Computed values

- Na2InGaH4 [Amm2]: r2SCAN calculated energy gap 1.20 eV
- Al2CaSe4 [I422]: DD-r2SCANH calculated energy gap 4.49 eV
- MoSeTe [R3m], +3% biaxial strain in the (0001) plane: TM calculated energy gap 0.39 eV
- Nowotny–Juza ZnLiN: LDA calculated energy gap 0.75 eV; vs lab value: band gap = 1.91 eV (at an unstated temperature)
- ZrHfC2 [P4/mmm]: PBEsol calculated energy gap 0.00 eV
- NbF4 [I4/mmm], +2% uniaxial strain along [100]: HSE06 calculated energy gap 0.00 eV
- Al2SrTe4 [I422]: PBEsol calculated energy gap 1.29 eV
- RuMn2C6N6 [P-31m]: r2SCANh (remark: not the ground state) calculated energy gap 4.00 eV
- CaGe3S4 [Pm], -1.2% biaxial strain in the (010) plane: BEEF-vdW calculated energy gap 0.84 eV
- PbTiZrS2 [Cmcm]: LDA calculated energy gap 0.00 eV
- IrRhPt4Al6 [I4/mmm]: HISS calculated energy gap 0.00 eV
- Al3Ga2As5 [Cm], -1.6% uniaxial strain along [100]: PBEsol calculated energy gap 1.21 eV
- ScNi2P2 [I4/mmm]: HSE06 calculated energy gap 0.00 eV
- TiGa2CaO6 [R3]: MS-PBEl calculated energy gap 3.59 eV
- NbAs [I41md], +5.4% shear strain between [100] and [001]: rev-vdW-DF2 calculated energy gap 0.00 eV; vs lab value: unstrained NbAs (I41md): band gap = 0 eV (a metal, no gap)
- AuAg3TeSe [R3]: HSE06 calculated energy gap 1.00 eV
- Cd3HgS2Te2 [P3m1]: HSEsol calculated energy gap 0.45 eV
- TaGaO4 [C2/m]: HSE06 calculated energy gap 5.82 eV; vs lab value: TaGaO4 (P2/c): band gap = 4.61 eV (powder, diffuse reflectance)
- WGe2 [I4/mmm], +1% uniaxial strain along [110]: SCAN calculated energy gap 0.00 eV
- CuAgRb2Te2 [P-6m2]: PBEsol+D3(BJ) calculated energy gap 0.75 eV
- K2PbBr4 [C2/m]: rev-vdW-DF2 (remark: doubtful: it relaxed to a cell whose proportions differ from the given one's by over 8%) calculated energy gap 2.95 eV
- WMoRhCu [Pmmm]: HSE06 calculated energy gap 0.00 eV
- 1T-CoTe2: r2SCAN calculated energy gap 0.00 eV; vs lab value: CoTe2 (Pnnm): band gap = 0 eV (a metal, no gap)
- BaSb2As2O11 [R-3m]: HSE06 (remark: doubtful: two programs disagree under PBEsol) calculated energy gap 3.04 eV
- AuBa2N [R3m]: HSE06 calculated energy gap 1.40 eV
- NbRuMo4 [Cmmm]: LDA calculated energy gap 0.00 eV
- AlGa2N2P [P3m1], -1% biaxial strain in the (11-20) plane: LDA calculated energy gap 0.00 eV
- HfAuLi2 [F-43m], on the lattice of HfAuZn2: HSE06 calculated energy gap 0.00 eV
- InScB2N4 [I-42m], on the lattice of InGaB2N4: HSE06 calculated energy gap 3.25 eV
- CdZnSeTe [R3m]: WC calculated energy gap 0.00 eV
- PtNiTi2 [P4mm]: r2SCAN calculated energy gap 0.00 eV
- Al2CdS4 [R-3m], on the lattice of MgAl2S4: HSE06+D3(BJ) calculated energy gap 2.26 eV; vs lab value: unstrained Al2CdS4 (I-4): band gap = 3.82 eV (single crystal, 295 K, transmittance and reflectance)